compound	space group	functional	remark	cell volume per atom [A^3/atom]	lab value
Fe2Mo3O8	P63mc	r2SCAN+D3	D3 may have made this false	11	volume = 11.16 Å³/atom (diffraction)
beta-GaS	P63/mmc	PBEsol	-	22	volume = 21.57 Å³/atom (diffraction)